Ni (space group Fm-3m), (111) surface, 6.1 Å film | DFT (PBE) | density of states within about 0.2 eV of the Fermi energy 1.900 states/eV per atom | spin polarization near the Fermi level -82.83 % | maximum local spin moment 0.698 Bohr magnetons
Al<sub>2</sub>PAs (space group R3m), Se-for-P substitution (site 1 of 2), 1 in 8 | DFT (PBEsol) | lattice parameter a 3.956 Å | lattice parameter c 38.51 Å | mean dopant–neighbour distance over the 4 closest atoms 2.540 Å | ΔV/V (per-atom volumes) 0.382 %
InAlSb<sub>2</sub> (space group I-42d) | DFT (PBEsol) | lattice parameter a 6.388 Å | lattice parameter c 12.48 Å
InGaMgO4 (space group R3m) | PBE+D3(BJ) | theoretical largest energy gap near the Fermi level 2.363 eV | theoretical ε(lowest unoccupied) − ε(highest occupied) 2.363 eV
boron nitride (space group P-6m2), neutral N self-interstitial, 48-atom cell | hybrid DFT (HSE06) | theoretical largest energy gap near the Fermi level 4.753 eV | theoretical ε(lowest unoccupied) − ε(highest occupied) 0.000 eV | net spin magnetisation per cell 1 Bohr magnetons | maximum local spin moment 0.159 Bohr magnetons; vs measured: undoped BN (P-6m2): optical gap = 6.04 eV (deep-UV cryogenic micro-photoluminescence of the exciton)
TiGeSi (001) (space group C2/c), 6.5 Å film | DFT (PBE) | mean nearest-neighbor separation 2.567 Å | film thickness measured between the outermost atomic centers 4.767 Å | shortest interatomic contact 2.459 Å
NbCo<sub>2</sub>Al (space group P4/mmm) | DFT (PBE) | density of states within about 0.2 eV of the Fermi energy 0.751 states/eV per atom | average Fermi velocity 3.754 10⁵ m/s | G<sub>Hill</sub> 91.72 GPa | aggregate Young's modulus Y (VRH) 237.6 GPa | elastic stiffness coefficient c<sub>11</sub> 303.0 GPa | elastic stiffness coefficient c<sub>12</sub> 132.6 GPa
MgZn3O4 (space group I-42m), Ni substituting for Zn (site 1 of 2), 1 in 12 | DFT (PBEsol) | lattice parameter a 4.570 Å | lattice parameter c 9.019 Å | mean dopant–neighbour distance over the 4 closest atoms 1.946 Å | ΔV/V (per-atom volumes) -0.177 %
InGaS<sub>3</sub> (010) (space group Cm), 5.8 Å film | HSE06@PBE | VBM depth below vacuum 7.03 eV
AlCu (space group R-3m) | DFT (r2SCAN) | density of states within about 0.2 eV of the Fermi energy 0.313 states/eV per atom
Sn<sub>2</sub>SSe (space group Amm2), atomically thin sheet, 3 layers | rev-vdW-DF2 (remark: doubtful) | hole eff. mass (directional harmonic avg.) 0.140 mₑ
NbMoN<sub>2</sub> (11-20) (space group P6<sub>3</sub>/mmc), 7.3 Å film | DFT (PBE) | density of states within about 0.2 eV of the Fermi energy 0.650 states/eV per atom
AuCuSn<sub>2</sub> (space group P-6m2) | MACE-MPA-0 (machine-learned potential) | lowest zone-centre optic mode frequency (negative when imaginary) 40.79 1/cm
CdAsSe3 (space group R-3) | PET-OMAD-S+D3(BJ) (machine-learned potential) | heat of formation -0.13 eV atom⁻¹
PtNiSi<sub>2</sub> (010) (space group Pmc2<sub>1</sub>), 5.9 Å film | DFT (r2SCAN) | density of states within about 0.2 eV of the Fermi energy 0.625 states/eV per atom
CsKNb2O6 (space group P4/mmm) | r2SCAN+rVV10 | atomic volume 13.3 A^3/atom
ilmenite-type MnNiO<sub>3</sub> (space group R-3) | WC (remark: not the ground state) | net magnetic moment μ 1.00 μ_B/atom; vs measured: saturation moment per atom = 0.088 μB (298 K, room temperature, not ground state)
InGa3As3Sb (space group Cm), (010) surface, 8.3 Å film | DFT (PBEsol) | surface energy per unit area 0.54 J m⁻²
TiMoN2 (space group P-3m1) | DFT (PBEsol) | heat of formation -1.20 eV atom⁻¹
Mo2AsP (space group Pmc21) | DFT (LDA) (remark: doubtful: it includes the strain energy of another functional's geometry) | heat of formation -0.42 eV atom⁻¹
Sn3S4Se2 (space group Cm), sheet, 2 layers | PBE+D3(BJ) | theoretical E<sub>g</sub> 0.91 eV
Ge<sub>3</sub>Si<sub>3</sub>N<sub>8</sub> (space group R3), neutral Si vacancy, 28-atom cell, from the pure elements | DFT (PBE) | defect formation energy 9.54 eV
Pb2Bi2Te5 (space group Cm) | PET-OMAD-S (machine-learned potential) | atomic volume 34.8 A^3/atom
IrPt3Si4 (space group Pm), Ga substituting for Pt (site 2 of 3), 16.7% Ga | BLYP | density of states within about 0.4 eV of the Fermi energy 0.254 states/eV per atom
HfZrO4 (space group I41/a), (110) surface, 5.4 Å film | MACE-MPA-0 (machine-learned potential) | surface energy per unit area 1.47 J m⁻²
Zr<sub>5</sub>GaSn<sub>3</sub> (space group P6<sub>3</sub>/mcm) | rVV10 (remark: doubtful: it includes the strain energy of another functional's geometry) | heat of formation -0.59 eV atom⁻¹
FeCoB<sub>2</sub> (space group Amm2) | SevenNet-0 (machine-learned potential) | heat of formation -0.41 eV atom⁻¹
layered hexagonal aluminium nitride (10-10), 11.4 Å film | DFT (PBE) | surface energy per unit area 1.86 J m⁻²
FeSb (space group P63/mmc), (10-10) surface, 6.8 Å film | DFT (PBE) (remark: doubtful: it includes the strain energy of another functional's geometry) | surface energy per unit area 1.20 J m⁻²
chalcopyrite magnesium silicon arsenide (110), 4.2 Å film | DFT (r2SCAN) | conduction band minimum below the vacuum level 4.23 eV
ZrPtSi2 (space group Pmn21), (100) surface, 4.1 Å film | DFT (PBEsol) | electron work function 4.50 eV
Co2CuAl, (001) film, about 8 Å thick (on the ordered crystal's own axes), with In for the outermost Al | WC | density of states within about 0.2 eV of the Fermi energy 0.976 states/eV per atom | spin polarization near the Fermi level -53.27 % | maximum local spin moment 1.447 Bohr magnetons